DFT results

r2SCAN+U predicts that Ti4Fe3CaO12 (space group Im-3) has a volume per atom of 10.5 Å^3/atom. r2SCAN+U predicts that a configurationally random alloy of TiInO3 (space group P-1) has a volume per atom of 11.8 Å^3/atom. r2SCAN+U+rVV10 gives alpha-VO5S (space group P4/n) a volume per atom of 11.0 Å^3/atom. Experimentally, it has a volume of 11.48 Å³/atom (diffraction). r²SCAN predicts that a configurationally random alloy of Gd0.75Er0.25PdSi (space group Pmmn) has a volume per atom of 18.9 Å^3/atom. r2SCAN+rVV10 gives CrTeBr (space group P3m1) a volume per atom of 26.6 Å^3/atom. r2SCAN+U predicts that NiFeO(PO4) (space group Pnma) has a volume per atom of 10.8 Å^3/atom. Measurements on NiFeO(PO4) (Pnma) find a volume of 10.75 Å³/atom (diffraction). r²SCAN gives Ru2LaAs2 (space group I4/mmm) a volume per atom of 19.1 Å^3/atom. r2SCAN+U+rVV10 predicts that MnSnI4 (space group C2/m) has a volume per atom of 37.6 Å^3/atom. r2SCAN+rVV10 predicts that BaRhB (space group P4/nmm) has a volume per atom of 24.5 Å^3/atom. r²SCAN predicts that a configurationally random alloy of (Mo0.75Ni0.25)2B (space group I4/mcm) has a volume per atom of 11.4 Å^3/atom. r²SCAN predicts that AuTi3H3 (space group Pm-3n) has a volume per atom of 10.4 Å^3/atom. r²SCAN predicts that a random alloy of Mg0.233Zn0.767SiAs2 (space group I-42d) has a volume per atom of 21.9 Å^3/atom. r²SCAN gives SnBi12O20 (space group I23) a volume per atom of 16.4 Å^3/atom. r2SCAN+U gives a configurationally random alloy of Mo0.5Ir0.5O2 (space group P42/mnm) a volume per atom of 11.1 Å^3/atom. r²SCAN predicts that Cr2FeTe4 (space group C2/m) has a volume per atom of 24.4 Å^3/atom. r²SCAN gives a configurationally random alloy of Lu2RuTiO7 (space group Fd-3m) a volume per atom of 11.5 Å^3/atom. r2SCAN+rVV10 gives Zr2I3Br (space group Pmn21) a volume per atom of 30.8 Å^3/atom. r2SCAN+rVV10 gives a configurationally random alloy of In0.867Ru0.133Sb (space group F-43m) a volume per atom of 33.2 Å^3/atom. r2SCAN+rVV10 gives Cd3HgTe4 (space group P-4m2) a volume per atom of 34.6 Å^3/atom. r²SCAN gives Sc6N5 (space group C2/m) a volume per atom of 12.6 Å^3/atom. r²SCAN gives a configurationally random alloy of La0.75Y0.25PtAl (space group Pnma) a volume per atom of 21.2 Å^3/atom. r2SCAN+rVV10 predicts that ScBi2S4Br (space group C2/m) has a volume per atom of 23.9 Å^3/atom. r²SCAN gives IrCa3O6 (space group R-3) a volume per atom of 13.8 Å^3/atom. r²SCAN gives NiBiTeO6 (space group P-31c) a volume per atom of 12.6 Å^3/atom. r²SCAN predicts that a configurationally random alloy of Gd0.5Er0.5PdSi (space group Pmmn) has a volume per atom of 18.7 Å^3/atom. r²SCAN gives Ta6CN2 (space group P-31m) a volume per atom of 13.4 Å^3/atom. r²SCAN gives alpha-TaBiO4 a volume per atom of 13.9 Å^3/atom. In experiments on it, the volume is 13.72 Å³/atom (diffraction). r²SCAN gives hexagonal LaO3H3 (space group P63/m) a volume per atom of 10.2 Å^3/atom. r²SCAN predicts that a random alloy of Al0.75Ga0.25N (space group P63mc) has a volume per atom of 10.7 Å^3/atom. r2SCAN+rVV10 gives a configurationally random alloy of MgTeSe (Se fraction 0.5) (space group P63mc) a volume per atom of 29.5 Å^3/atom. r2SCAN+rVV10 predicts that a configurationally random alloy of Hg0.633Pd0.367Se (space group F-43m) (remark: The cell didn't keep the structure that is given, since its atoms moved up to 1.7 Å from their sites and it was strained by 10%, so its values are those of a distorted form) has a volume per atom of 24.5 Å^3/atom. r²SCAN predicts that a random alloy of MgSi0.375Ge0.625P2 (space group I-42d) has a volume per atom of 21.6 Å^3/atom.